First-principles data

Crystal; Symmetry; System; Method; Remark; Result; lab value
KLaHfO4; P4/nmm; -; MACE-MPA-0 (machine-learned potential); -; compression modulus 78 GPa; -
In8AsPSb6; Imm2; +1.5% uniaxial strain along [100]; DFT (PBE); -; mean atomic volume 34.5 Å³ per atom; -
CdHgZn2S4; P3m1; +1% biaxial strain in the (10-10) plane; SevenNet-l3i5+D3(BJ) (machine-learned potential); -; "strain energy per atom 1.304 meV per atom; mean biaxial stress (tension positive) 0.921 GPa"; -
WSSe; P-3m1; -; PBE+D3(BJ); -; E_form -0.75 eV/atom; -
B2Al2P3As; Amm2; -; DFT (PBE); -; calculated electronic band gap 0.38 eV; -
GaAlSe3; C2/m; +2% biaxial strain in the (001) plane; DFT (r2SCAN); -; calculated electronic band gap 0.36 eV; -
Sc3Al2N5; Immm; +1% biaxial strain in the (001) plane; DFT (PBEsol); -; "cell length a 3.076 Å; cell parameter along the b axis 4.431 Å; lattice constant c 15.16 Å; ρ 4.161 g/cc; average nearest-neighbor distance 2.128 Å; min. N–1NN distance 2.089 Å"; -
CoCuSi2; Pmc21; -; DFT (PBEsol); -; mean atomic volume 12.2 Å³ per atom; -
Cu; Fm-3m; at 16 GPa; r²SCAN+D3(BJ); -; mean atomic volume 10.5 Å³ per atom; Cu (Fm-3m) at ambient pressure: volume = 11.49 Å³/atom (180 K, diffraction)
W3Ru2Si10; C2/m; -; PET-OMat-S (machine-learned potential); without LO-TO splitting; ω_max(Γ) 425 cm-1; -
Pd3Sn; Pmmn; +0.8% biaxial strain in the (100) plane; DFT (PBEsol); -; "cell length a 4.556 Å; cell parameter along the b axis 5.759 Å; lattice constant c 4.820 Å; ρ 11.50 g/cc; average nearest-neighbor distance 2.771 Å; min. Sn–1NN distance 2.771 Å"; -
W3MoO12; I4mm; -0.75% biaxial strain in the (100) plane; DFT (PBEsol); -; "strain energy per atom 2.602 meV per atom; mean biaxial stress (tension positive) -3.644 GPa"; -